Calculated properties

1. F6K2Sn (P-31m, #162): r2SCAN atomic volume 17.7 Å3/atom
2. NiO3Pb (R-3, #148): HSE06 (remark: doubtful: it relaxed to a cell whose proportions differ from the given one's by over 8%) atomic volume 16.7 Å3/atom
3. AgTi (Pmma, #51), ε_biax = +2.4% in the (010) plane: HSE06 frequency of the lowest Γ-point optical mode (negative values denote imaginary frequencies) 72.52 1/cm
4. Ga3InPSb3 (P3m1, #156): r2SCAN frequency of the lowest Γ-point optical mode (negative values denote imaginary frequencies) 33.35 1/cm
5. CdGeN2 (I-42d, #122): HSE06 atomic volume 13.0 Å3/atom
6. HfSnV (I4/mmm, #139): PBEsol atomic volume 18.7 Å3/atom
7. A15 V3Ge (Pm-3n), -1.5% uniaxial strain along [001]: HSE12s atomic volume 13.0 Å3/atom [experimental value: unstrained V3Ge (Pm-3n): volume 13.61 Å³/atom (diffraction)]
8. BrCsHORb (Cm, #8): r2SCAN bulk elastic modulus 14 GPa
9. In2O6Zn3 (R3m, #160), ε_biax = +1.5% in the (0001) plane: r2SCAN atomic volume 12.9 Å3/atom
10. HfK2PbTe4 (P2/m, #10): r2SCAN formation enthalpy -1.01 eV atom⁻¹
11. Na3VS2Se2 (Fmm2): OFR2 formation enthalpy -1.06 eV atom⁻¹
12. Ga8TeSe7 (P3m1), -0.75% uniaxial strain along [11-20]: r²SCAN+D3(BJ) frequency of the lowest Γ-point optical mode (negative values denote imaginary frequencies) 11.78 1/cm
13. PSbY2 (P4/mmm, #123): MACE-MPA-0 (machine-learned potential) formation enthalpy -1.29 eV atom⁻¹
14. Si2Zr (Cmcm, #63), +1.5% [100] uniaxial strain: PBEsol frequency of the lowest Γ-point optical mode (negative values denote imaginary frequencies) 152.7 1/cm
15. Cd2MgSe2Te (Imm2, #44): r2SCAN atomic volume 30.1 Å3/atom
16. Y3Pd2Al (P4/mmm): PBEsol formation enthalpy -0.72 eV atom⁻¹
17. AgSc2Sn (Fm-3m, #225): vdW-DF-cx electronic DOS in a window of about ±0.2 eV centered on the Fermi energy 1.074 states/eV per atom, Fermi-surface average of v_F 1.907 10⁵ m/s, G_VRH 32.36 GPa, aggregate Young's modulus Y (VRH) 86.44 GPa, C11 105.1 GPa, C12 78.98 GPa
18. Ga4P3Sb (Amm2): r2SCAN (remark: without LO-TO splitting) top zone-centre optical mode 360 1/cm
19. Zr4RhCu (Cmmm): rev-vdW-DF2 atomic volume 19.1 Å3/atom
20. Pd3W (I4/mmm, #139): r2SCAN (remark: without LO-TO splitting) top zone-centre optical mode 227 1/cm
21. NaSbSe2 (R-3m), +0.75% biaxial strain in the (11-20) plane: HSE06 calculated band-gap energy 1.12 eV [experimental value: unstrained NaSbSe2 (Fm-3m): band gap 1.3 eV (298 K, approximate)]
22. Ag2AlInO4 (C2/m, #12): PBEsol (remark: doubtful: it relaxed to a cell whose proportions differ from the given one's by over 8%) calculated band-gap energy 0.89 eV
23. KS3Sn (P-1, #2): HSE06 calculated min. direct gap 2.688 eV
24. Zr4CN3 (R-3m), +1.5% shear strain between [0001] and [1-100]: r2SCAN electronic DOS in a window of about ±0.2 eV centered on the Fermi energy 0.295 states/eV per atom, strain energy E_s 1.557 meV per atom, stress in shear 2.710 GPa